Simulation summary

crystal & symmetry & method & remark & ΔE_f [eV atom⁻¹] & expt. \\
\hline
VMoCo₂Si₂ & P4̄m2 & GGA-PBEsol & doubtful: it includes the strain energy of another functional's geometry & -0.43 & - \\
Hg3Zn3S5Te & P3m1 & r²SCAN & doubtful & -0.49 & - \\
Zn2AsI & R3m & DFT-LDA & doubtful: it includes the strain energy of another functional's geometry & -0.32 & - \\
copper iron tin sulphide & Fmm2 & GGA-PBE & doubtful: it includes the strain energy of another functional's geometry & -0.33 & Cu2FeSnS4 (I-42m): formation enthalpy = -417.3 kJ/mol, or -0.5406 eV/atom (298.15 K, calorimetry of reaction from binary sulfides) \\